Task: estimate the DFT (LDA) result for a 2D form of CrSBr in Pmmn, #59 (layer number N = 1).
Answer: electron affinity χ 5.60 eV

Q: What does HSE06@PBE give for the chalcopyrite BeSnP$_2$(110) surface (7.6-Å-thick slab)?
A: The electron affinity χ is 4.35 eV.

Q: What does DFT (LDA) give for the (100) surface of SnSi3 in Pmma (4.0 Å film, hydrogen-capped)?
A: The electron affinity χ is 3.42 eV.

Q: What does HSE06@PBE give for the GeSiO$_4$(110) surface in C222$_1$, #20 (15.2-Å-thick slab)?
A: The electron affinity χ is 3.84 eV.

Task: estimate the PBE0@PBE result for the Al$_2$BN$_3$(100) surface in Cmc2$_1$, #36 (4.5-Å-thick slab).
Answer: electron affinity χ 2.14 eV

Q: What does r2SCANh give for the (010) surface of Cs2AuCuO2 in C2/m (11.6 Å film)?
A: The electron affinity χ is 0.93 eV.

Q: What does DFT-PBEsol give for the wurtzite BP(10$\bar{1}$0) surface (8.3-Å-thick slab)?
A: The electron affinity χ is 4.52 eV.

Q: What does HSE06@PBE give for a sheet of Sn2SSe in Pmc21 (2 layers) (remark: doubtful)?
A: The electron affinity χ is 3.34 eV.

Task: estimate the HSE06@PBE result for the NaBiTe$_2$(11$\bar{2}$0) surface in R$\bar{3}$m, #166 (6.8-Å-thick slab).
Answer: electron affinity χ 3.94 eV

Measurements on Ta2O5 (phase not stated) find an electron affinity of 3.2 eV.
Task: estimate the DFT-PBE result for the Ta$_2$O$_5$(010) surface in Pmmn, #59 (19.7-Å-thick slab).
Answer: electron affinity χ 4.54 eV

Task: estimate the DFT (LDA) result for a (110)-cut slab of SiO$_2$ (around 11 angstroms thick, outermost oxygen swapped out for selenium).
Answer: electron affinity χ 4.26 eV

When CdTe (F-43m) is measured, the electron affinity is 4.28 eV (p-type).
Task: estimate the DFT-PBEsol result for the zinc-blende CdTe(110) surface in F$\bar{4}$3m, #216 (6.9-Å-thick slab).
Answer: electron affinity χ 3.73 eV

Q: What does PW91 give for a 2D form of PtPI in P3m1, #156 (layer number N = 1) (remark: doubtful)?
A: The electron affinity χ is 3.88 eV.

Q: What does HSE06@PBE give for the (010) surface of MgSnO2 in P21/m (5.3 Å film)?
A: The electron affinity χ is 2.83 eV.

Q: What does HSE06@PBE give for the InGa$_2$PAs$_2$(100) surface in Imm2, #44 (8.1-Å-thick slab)?
A: The electron affinity χ is 3.66 eV.

Task: estimate the r2SCAN+D3(BJ) result for a 2D form of Hf$_3$TiS$_8$ in P2/m, #10 (2 layers thick).
Answer: electron affinity χ 5.62 eV

Task: estimate the DFT-PBE result for a (001)-oriented huebnerite MnWO4 surface (5.0 Å slab).
Answer: electron affinity χ 3.87 eV

Q: What does DFT-PBEsol give for the (001) surface of cubic CsO4Cl in F-43m (12.1 Å film)?
A: The electron affinity χ is 1.53 eV.

Task: estimate the vdW-DF-C09 result for the (100) surface of Al3P2As in I-4m2 (5.9 Å film).
Answer: electron affinity χ 5.09 eV

Task: estimate the DFT-PBEsol result for the (100) surface of SnSi2CGe2 in Imm2 (3.6 Å film).
Answer: electron affinity χ 4.02 eV

Q: What does PBE0@PBE give for a 2D form of WMoS$_4$ in Pmma, #51 (layer number N = 1)?
A: The electron affinity χ is 3.39 eV.

Task: estimate the WC result for the Mg$_2$Hg$_2$ZnTe$_5$(010) surface in Cm, #8 (6.8-Å-thick slab).
Answer: electron affinity χ 3.75 eV

Task: estimate the LDA+U result for a sheet of ZrTiN2Cl2 in P2/m (2 layers).
Answer: electron affinity χ 5.70 eV

Task: estimate the HSE06@PBE result for the α-As$_2$Te$_3$(100) surface in C2/m, #12 (13.9-Å-thick slab).
Answer: electron affinity χ 4.17 eV

Q: What does DFT (r2SCAN) give for the (11-20) surface of MgHgSeTe in R3m (4.4 Å film)?
A: The electron affinity χ is 3.43 eV.

Q: What does PBEsol+D3(BJ) give for a 2D form of BiSbTe$_3$?
A: The electron affinity χ is 4.55 eV.

Task: estimate the DFT (LDA) result for the (11-20) surface of hexagonal diamond Si in P63/mmc (5.7 Å film, hydrogen-capped).
Answer: electron affinity χ 3.30 eV

Task: estimate the DFT-PBEsol result for a 2D form of Mo$_3$Te$_2$Se$_4$.
Answer: electron affinity χ 3.74 eV

Q: What does PBE+D3(BJ) give for a 2D form of SnPtS$_2$Se$_2$ in C2/m, #12 (layer number N = 1)?
A: The electron affinity χ is 4.72 eV.

In experiments on the (110) surface of InP (F-43m), the electron affinity is 4.4 eV ((110) face, derived from the photoelectric threshold).
Q: What does DFT-PBEsol give for the ZB InP(110) surface (8.4-Å-thick slab)?
A: The electron affinity χ is 4.17 eV.

Task: estimate the DFT-PBE result for a neutral Se-on-Te antisite (6-fold site) in a sheet of Sc2SeTe2 (35-atom cell) (remark: doubtful).
Answer: electron affinity χ 4.82 eV

Experiment gives CuInS2 (chalcopyrite, I-42d) an electron affinity of 4.04 eV.
Q: What does hybrid DFT (HSE06) give for the chalcopyrite CuInS$_2$(110) surface (9.9-Å-thick slab)?
A: The electron affinity χ is 4.22 eV.